Within DFT-HSE06, MgHg4S4Se (R3m) is found to have a volume of 26.0 Å^3/atom.

Within HSE06+D3, 1T-PtS2 (P-3m1) (+3% biaxial strain in the (10-10) plane) is found to have a volume of 19.5 Å^3/atom. Measurements on unstrained PtS2 (P-3m1) find a volume of 18.26 Å³/atom (diffraction).